## trigonal NbMo2Se2Te4 (space group P3m1)
DFT-HSE06 results
density of states within about 0.2 eV of the Fermi energy: 0.397 states/eV per atom

## tetragonal LaScPt2Zn (space group I-4m2), +3% biaxial strain in the (001) plane
DFT-PBEsol results
remark: without LO-TO splitting
highest optical phonon frequency at Γ: 244 cm^-1

## trigonal ordered K0.5Na0.5CuSe (space group P-3m1)
DFT-PBEsol results
remark: without LO-TO splitting
highest optical phonon frequency at Γ: 206 cm^-1

## triclinic Hf2TiSe3S3 (space group P1), at 6 GPa
HSE06+D3(BJ) results
average volume per atom: 19.4 Å^3/atom

## epsilon-dititanium nitride (space group P4_2/mnm)
DFT-HSE06 results
average volume per atom: 12.1 Å^3/atom
observed: volume = 12.37 Å³/atom (diffraction)

## monoclinic SnCSi6 (space group Cm)
PET-OMAD-S (machine-learned potential) results
incompressibility: 90 GPa

## cubic Pt3Mg (space group Pm-3m)
OFR2 results
remark: doubtful
density of states within about 0.2 eV of the Fermi energy: 0.945 states/eV per atom
average v_F: 4.037 10⁵ m/s

## LiCuGa2Se4 (space group I-42m)
DSH results
theoretical direct gap E_g,dir: 2.160 eV

## NaHg2AlS4 (space group I-42m)
PET-OMat-S+D3(BJ) (machine-learned potential) results
enthalpy of formation: -0.74 eV/atom

## MgSc2Te4 (space group R-3m)
PET-MAD-S 1.6+D3(BJ) (machine-learned potential) results
elastic stiffness constant C44: 13.86 GPa
ν_VRH: 0.242

## trigonal VTi2SiC4 (space group P3m1), -1.5% uniaxial strain along [11-20]
MS-PBEl results
density of states within about 0.2 eV of the Fermi energy: 0.285 states/eV per atom

## Hf2WSe2Te4 (space group P3m1)
DFT-HSE06 results
density of states within about 0.2 eV of the Fermi energy: 0.208 states/eV per atom

## rhombohedral Ge9C (space group R3m), +0.8% uniaxial strain along [0001]
DFT-HSE06 results
average volume per atom: 20.9 Å^3/atom

## tetragonal Ti2NbWAl2 (space group I4mm)
r2SCAN-L results
density of states within about 0.4 eV of the Fermi energy: 0.708 states/eV per atom
E_mix (ref. Ti3WAl2 and Nb3WAl2, both P4/mmm): -4.721 meV atom⁻¹

## monoclinic Na2CdGeTe2Se2 (space group C2)
AM05 results
m_e*: 0.13 mₑ

## RhPSe (space group P213)
DFT (LDA) results
average volume per atom: 15.8 Å^3/atom

## MoNi5 (space group Cmmm), at 4 GPa
DFT-PBEsol results
softest optical mode frequency at q = 0 (negative if unstable): 177.1 cm^-1

## B3N2P (space group I-4m2), at 5 GPa
DFT-HSE06 results
theoretical direct gap E_g,dir: 2.685 eV

## monoclinic H2Pb2Se2BrCl (space group Cm)
r2SCAN+rVV10 results
enthalpy of formation: -0.65 eV/atom

## monoclinic CsKSn2O3 (space group C2)
DFT-PBEsol results
softest optical mode frequency at q = 0 (negative if unstable): 52.72 cm^-1
one-third of the trace of the high-frequency dielectric tensor: 4.858
long-wavelength refractive index n_∞ averaged over polarisation directions: 2.204

## Ti2Ge (space group P4/nmm)
PET-MAD-S 1.6 (machine-learned potential) results
softest optical mode frequency at q = 0 (negative if unstable): 115.3 cm^-1

## rhombohedral ordered Ba0.5Ca0.5S (space group R-3m), +0.8% biaxial strain in the (0001) plane
DD-r2SCANH results
theoretical bandgap: 3.80 eV

## YNb2Ru3 (space group P4/mmm)
DFT (LDA) results
theoretical bandgap: 0.00 eV

## wurtzite-stannite MgCu2SiSe4, +2.4% uniaxial strain along [010]
MACE-MPA-0 (machine-learned potential) results
strain energy: 2.079 meV atom⁻¹
uniaxial stress σ (positive in tension): 1.240 GPa